Task: estimate the GGA-PBE result for tin monoxide (SnO) in Fm-3m.
Answer: cell volume per atom 16.8 Å³ per atom
Experimentally, SnO (P4/nmm) has a volume of 17.48 Å³/atom (diffraction).